Q: What does PBEsol give for D022 TaAl3 (space group I4/mmm)?
A: The C13 is 58.86 GPa, the C33 is 290.6 GPa, the C44 is 109.9 GPa, the direction-averaged Drude plasma frequency is 1.979 eV, the in-plane Drude plasma frequency is 1.931 eV and the intraband plasma frequency ω<sub>p</sub> (E ∥ c) is 2.072 eV.

When MgF2 (P42/mnm) is measured, the band gap is 12.0 eV.
Task: estimate the PBEsol result for tetragonal MgF<sub>2</sub>.
Answer: computed E<sub>g</sub> 6.92 eV

Task: estimate the PET-OMAD-S (machine-learned potential) result for GeC<sub>7</sub> (space group P-43m, cubic).
Answer: average volume per atom 7.1 A^3/atom

Measurements on Ta (Im-3m) find a resistivity of 13.5 μΩ cm (bulk).
Task: estimate the PBEsol result for Ta (space group Im-3m, cubic).
Answer: room-temperature resistivity 12.4 micro-ohm cm

Task: estimate the SCAN result for Zn<sub>2</sub>STe (space group P3m1, trigonal) ((0001) plane strained biaxially by +3%, remaining dimensions unchanged).
Answer: E(ε) − E(0) 20.15 meV atom⁻¹ and average in-plane normal stress (+ tensile, − compressive) 4.135 GPa

Task: estimate the PBEsol result for zinc-blende InP (space group F-43m, cubic) (-2% uniaxial strain parallel to [111]).
Answer: lowest optical-branch frequency at the BZ center (negative for an imaginary mode) 298.6 cm^-1

Task: estimate the GW (G₀W₀@PBE) result for CaMg<sub>2</sub>As<sub>2</sub> (space group P-3m1, trigonal) (at 1 GPa).
Answer: computed minimum direct band gap 2.556 eV

When unstrained Nb3Sn (Pm-3n) is measured, the volume is 18.42 Å³/atom (diffraction).
Q: What does PBEsol give for A15 Nb3Sn (space group Pm-3n) (+0.5% biaxial strain in the (001) plane)?
A: The average volume per atom is 18.2 A^3/atom.